- H1 Rh1 Zr2 in I4/mcm: r2SCAN crystal density 7.78 g cm⁻³, energy relative to competing phases 56 meV per atom, E_coh 5.41 eV atom⁻¹, D(EF) 0.78 per eV per atom
- Li2HfCl6 in R-3: r2SCAN+D4 crystal density 3.29 g cm⁻³, energy relative to competing phases -31 meV per atom
- cerussite (PbCO3) in Pnma: r2SCAN crystal density 6.58 g cm⁻³, energy relative to competing phases -75 meV per atom, E_coh 5.28 eV atom⁻¹; vs measured: density 6.5 g/cm³ (cerussite, specific gravity), cohesive energy 2358.3 kJ/mol (298 K)
- I2 Pb2 Te1 in P3m1: vdW-DF3-opt2 crystal density 6.78 g cm⁻³, energy relative to competing phases 28 meV per atom
- ZrNSe in P-3m1: r2SCAN crystal density 5.91 g cm⁻³, E_coh 5.72 eV atom⁻¹, D(EF) 0.195 per eV per atom
- F1 Li1 in P4/mmm: r2SCAN crystal density 1.71 g cm⁻³, energy relative to competing phases 54 meV per atom, E_coh 4.35 eV atom⁻¹; vs measured: F1 Li1 (Fm-3m): cohesive energy 4.46 eV per atom (with the zero-point energy taken out); F1 Li1 (rock-salt, Fm-3m): density 2.6 g/cm³
- In1 K2 Na1 P2 in Ibam: r2SCAN+rVV10 crystal density 2.86 g cm⁻³, energy relative to competing phases -54 meV per atom, E_coh 2.70 eV atom⁻¹; vs measured: In1 K2 Na1 P2 (phase not stated): density 2.813 g/cm³ (orthorhombic, X-ray density)
- Ba1 Ni1 O2 in Cmcm: r2SCAN+U crystal density 6.03 g cm⁻³, energy relative to competing phases 22 meV per atom
- Cd3 Cs4 in P63/m: r2SCAN crystal density 2.86 g cm⁻³, E_coh 0.88 eV atom⁻¹, D(EF) 0.771 per eV per atom
- Br1 Cl6 Cs1 Zr1 in C2/m: r2SCAN+rVV10 crystal density 3.04 g cm⁻³, E_coh 3.55 eV atom⁻¹
- Ga1 Nb1 O6 Sr2 in R-3m: r2SCAN+rVV10 crystal density 5.86 g cm⁻³, energy relative to competing phases 29 meV per atom, E_coh 6.10 eV atom⁻¹
- Hf1 K1 S2 in R-3m: r2SCAN+rVV10 crystal density 5.41 g cm⁻³, energy relative to competing phases 22 meV per atom, E_coh 5.16 eV atom⁻¹, D(EF) 0.33 per eV per atom
- Ni1 O4 S1 in Cmcm: r2SCAN+rVV10 crystal density 4.10 g cm⁻³, E_coh 4.69 eV atom⁻¹; vs measured: density 4.01 g/cm³ (orthorhombic (I), X-ray density, X-ray diffraction)
- Ba1 Cs2 F4 Hg2 in C2/m: r2SCAN+rVV10 crystal density 6.01 g cm⁻³, energy relative to competing phases 175 meV per atom, E_coh 3.49 eV atom⁻¹
- Li2 Se1 in P42/mnm: r2SCAN+rVV10 crystal density 2.47 g cm⁻³, energy relative to competing phases 124 meV per atom, E_coh 3.28 eV atom⁻¹; vs measured: Li2 Se1 (Fm-3m): density 2.91 g/cm³, cohesive energy 224 kcal/mol, or 3.24 eV per atom (298 K)
- SrCdS2 in Pnma: r2SCAN crystal density 4.47 g cm⁻³, E_coh 3.78 eV atom⁻¹